DFT results

Crystal	Space group	Case	Method	Remark	Highest Γ-point phonon frequency [cm⁻¹]	experiment
Lu2TaN3O	Immm	-	hybrid DFT (HSE06)	without LO-TO splitting	807	-
Co4NiVS8	R3m	-	DFT (PBEsol)	without LO-TO splitting	536	-
MgCd2Zn2O5	P1	-	DFT (PBEsol)	doubtful: it relaxed to a cell whose proportions differ from the given one's by over 8%; without LO-TO splitting	562	-
Fe3IrN	Pm-3m	-	DFT (PBEsol)	without LO-TO splitting	586	-
Sr2CuGe	R3m	-	MACE-MPA-0 (machine-learned potential)	without LO-TO splitting	151	-
C10H2Cl2O2S2	P21/c	at 4 GPa	rVV10	without LO-TO splitting	3211	-
Li2NiIn	F-43m	-	vdW-DF-cx	without LO-TO splitting	435	-
Cd3Hg2S5	Imm2	-	Stillinger-Weber (force field)	without LO-TO splitting	375	-
WRh3	Pm-3m	-	hybrid DFT (HSE06)	without LO-TO splitting	226	-
Cr2TiZr2N5	R3m	-	MACE-MPA-0 (machine-learned potential)	without LO-TO splitting	482	-
BaSrSe2O8	P-3m1	-	SevenNet-0 (machine-learned potential)	without LO-TO splitting	866	-
FeCo2Ga	P4/mmm	-	DFT-LDA	without LO-TO splitting	307	-
YPdAl5	P4/mmm	-	hybrid DFT (HSE06)	without LO-TO splitting	347	-
LaAlS3	R-3c	-	PBEsol+D3	without LO-TO splitting	404	-
SrPdGa	P-62m	-	PET-OMat-S (machine-learned potential)	without LO-TO splitting	160	-
TaNbWRu3	P4mm	-	PET-MAD-S 1.6 (machine-learned potential)	without LO-TO splitting	209	-
Ga2B2NP3	P3m1	-	PET-OMat-S (machine-learned potential)	without LO-TO splitting	785	-
Sc3Ni4Zn2	C2/m	-	DFT (PBEsol)	without LO-TO splitting	266	-
Hf6ZrTiN2	P4/mmm	-	SevenNet-l3i5 (machine-learned potential)	without LO-TO splitting	419	-
potassium sodium niobate	Pmm2	-	MACE-MPA-0 (machine-learned potential)	without LO-TO splitting	858	-
Mo5Pt4Mn	P4/mmm	-	MACE-MPA-0 (machine-learned potential)	without LO-TO splitting	211	-
WCd6	Fm-3m	-	DFT (PBEsol)	without LO-TO splitting	188	-
Cs2RbTaOF5	I4mm	-	PET-OMat-S (machine-learned potential)	without LO-TO splitting	814	-
Zr4FeCu3	P4/mmm	-	DFT (PBEsol)	without LO-TO splitting	219	-
CO2	Pbcn	at 4.5 GPa	DFT-LDA	without LO-TO splitting	2493	CO2 (alpha-CO2 (cubic), Pa-3): highest zone-centre phonon = 2344 cm⁻¹ (film, 65 K, infrared transmission spectroscopy)
SrCu2CdSb2	P-3m1	-	DFT (PBEsol)	without LO-TO splitting	163	-
B3AlNP3	Amm2	-	DFT (PBEsol)	without LO-TO splitting	800	-
Ru5InAl4	P4/mmm	-	DFT (PBEsol)	without LO-TO splitting	341	-
H8NC3Cl	P21/c	under uniaxial strain of -1.2% in the [010] direction	DFT (r2SCAN)	without LO-TO splitting	3131	-
K2PuCl6	P-3m1	-	PET-OMat-S (machine-learned potential)	without LO-TO splitting	289	-
Pd2CuGa	P4/mmm	under biaxial strain of +0.8% in the (001) plane	PET-OMat-S (machine-learned potential)	without LO-TO splitting	212	-
Co6Ge5Al	Cmmm	-	MACE-MPA-0 (machine-learned potential)	without LO-TO splitting	303	-